## Ir2Te3 [Pbcn]
r2SCAN+rVV10 results
remark: the crystal is unstable
energy liberated on incorporation of O2: 3.40 eV per molecule

## cesium lanthanum double tungstate [P4/nnc]
HSE06 results
volume per atom: 17.6 A^3/atom

## CdBe3S4 [P-43m]
HSEsol results
ΔH_f: -1.00 eV per atom

## RbYTe2 [P-3m1]
r2SCAN+rVV10 results
volume per atom: 37.2 A^3/atom

## BiGeTaO6 [Cc]
r2SCAN+rVV10 results
crystal density: 7.76 g cm⁻³
formation energy with respect to competing phases: 37 meV per atom
E_coh: 5.81 eV per atom

## bismuthyl fluoride [P31m]
r2SCAN+D4 results
volume per atom: 15.0 A^3/atom
measured: BiOF (P4/nmm): volume = 14.66 Å³/atom (diffraction)

## RbTi(SO4)2 [C2/m]
r²SCAN results
crystal density: 2.84 g cm⁻³
formation energy with respect to competing phases: 35 meV per atom
E_coh: 4.85 eV per atom

## C3H7O3Br [P1]
r2SCAN+D4 results
crystal density: 1.83 g cm⁻³
formation energy with respect to competing phases: 365 meV per atom

## AlReO4 [P2/c]
r²SCAN results
calculated direct gap E_g^dir: 0.34 eV

## Sr2MgH2O2 [I4/mmm]
r²SCAN results
total magnetic moment per atom: 0.00 μB/atom

## MnBe2 [Fd-3m]
PBE results
crystal density: 4.72 g cm⁻³
formation energy with respect to competing phases: 12 meV per atom
E_coh: 4.03 eV per atom
DOS at the Fermi level: 0.70 per eV per atom
measured: MnBe2 (P63/mmc): density = 4.494 g/cm³ (X-ray density)

## LaH2S2I [P21/m]
r²SCAN results
volume per atom: 22.0 A^3/atom

## Hf8Fe11Co4Zn [Pmm2]
r²SCAN results
volume per atom: 14.4 A^3/atom

## alpha-CoV2O6 [C2/m]
PBEsol+DMFT at 600 K, paramagnetic results
largest instantaneous local magnetic moment along one axis from DMFT: 2.86 μB
maximum single-axis long-lived local moment of the paramagnetic phase from DMFT: 2.8 μB
DMFT band gap in the paramagnetic phase: 2.1 eV

## LaYS3 [Cmcm]
r2SCAN+rVV10 results
crystal density: 4.43 g cm⁻³
formation energy with respect to competing phases: 5 meV per atom
E_coh: 6.06 eV per atom

## calcium indium sulfide [R-3m]
HSE06 results
ΔH_f: -1.13 eV per atom

## NbVF6 [Fm-3m]
HSE06 results
calculated direct gap E_g^dir: 1.85 eV

## Yb2FeP2 [Ibam]
r²SCAN results
crystal density: 7.70 g cm⁻³
formation energy with respect to competing phases: 70 meV per atom
E_coh: 4.21 eV per atom
DOS at the Fermi level: 0.43 per eV per atom

## Li4CuNi3O8 [C2/m]
r2SCAN+U results
ΔH_f: -1.44 eV per atom

## B4SeS3 [R-3m]
r²SCAN results
crystal density: 2.99 g cm⁻³
formation energy with respect to competing phases: 17 meV per atom
E_coh: 4.92 eV per atom

## DyPtSb [F-43m]
PBE results
remark: 4f moments left out
total magnetic moment per atom: 0.00 μB/atom

## Ca4MnO5 [Immm]
HSE06 results
spin-alignment-induced bandgap narrowing in HSE06: 0.90 eV
FM-state bandgap (HSE06): 3.49 eV

## LiBS2O8 [C2]
r²SCAN results
ΔH_f: -1.75 eV per atom

## LiNi2Ga [Fm-3m]
r²SCAN results
B_0: 136 GPa